Simulation summary

Crystal  Symmetry  Case  Theory  Remark  Volume [Å³/atom]  observed
bcc Au  -  -  r2SCAN-L  -  18.1  Au (Fm-3m): volume = 16.96 Å³/atom (diffraction)
Nb2Co4AlGa  P4/mmm  1 + 1 superlattice  MS1  -  13.0  -
Ba2Cu3MgSb4  P-4m2  -  PBEsol  -  24.1  -
cubic Laves phase LaAl2  Fd-3m  -  LDA  -  21.3  -
wolframite-type MoO4Zn  -  -  r2SCAN  -  10.9  MoO4Zn (P-1): volume = 14.27 Å³/atom (diffraction)
GaPt2V  P63/mmc  -  r2SCAN  doubtful  15.7  -
P2Ru3  P-3m1  -  LDA  -  13.3  -
GeTi2  I4/mcm  -  PBEsol  -  15.8  -
Fe7HfZr  Cm  (1,1) superlattice  PBEsol  -  13.1  -
HfSi2W2Zr  Fmm2  -  r2SCAN  -  16.2  -
AgIn2  P63/mmc  -  PBEsol  -  21.8  AgIn2 (I4/mcm): volume = 22.17 Å³/atom (diffraction)
AsGa3Sb2  F222  -  PBEsol  -  21.4  -
HfSb2  P4/nmm  -  PBEsol  -  23.5  HfSb2 (Pnnm): volume = 24.00 Å³/atom (diffraction)
BeCa2H2MgSb2  P3m1  (3,3) superlattice  TM  -  19.1  -
NZr3  R-3c  -  SevenNet-l3i5 (machine-learned potential)  -  18.5  -
BrIO4Sr2Y2  P4mm  (2,2) superlattice  r2SCAN  -  22.0  -
A15 SnV3  -  -  HSE06  -  14.8  volume = 15.39 Å³/atom (diffraction)
HfNZnZr  Amm2  (1,1) superlattice  PET-OMat-S (machine-learned potential)  -  15.5  -
BiO3Y  P-3m1  (2,2) superlattice  SevenNet-0 (machine-learned potential)  -  14.8  -
CoSn2  I4/mcm  -  HSE06  -  17.7  volume = 18.42 Å³/atom (diffraction)
As2GaH2InRb2  P3m1  (3,3) superlattice  HSE06  -  25.0  -
MgZnO2  P3m1  1 + 1 superlattice  LDA  -  11.6  -
Ba2SbSnP  P21/m  -  r2SCAN  -  38.1  -
BaCaOSnSr  Pmmm  (3,3) superlattice  MACE-MPA-0+D3(BJ) (machine-learned potential)  -  27.2  -
AgTi2Zr2  Cmmm  (1,1) superlattice  PBEsol  -  18.8  -
Br2ClCsSn  Amm2  -  PBEsol  -  36.5  -
BCNi2  C2/m  (2,2) superlattice  PET-OMat-S (machine-learned potential)  -  8.2  -
BaCa2CdInZn2  R3m  (1,1) superlattice  PET-MAD-S 1.6 (machine-learned potential)  -  30.0  -
GeSe4Sn  P2221  (4,4) superlattice  r2SCAN  -  30.3  -
ScHf2P  Cmcm  -  PBEsol  -  18.9  -
Ba2FHI2  P-4m2  (1,1) superlattice  LDA  -  26.7  -
SSeTi2  P-6m2  (4,4) superlattice  PBEsol  -  15.4  -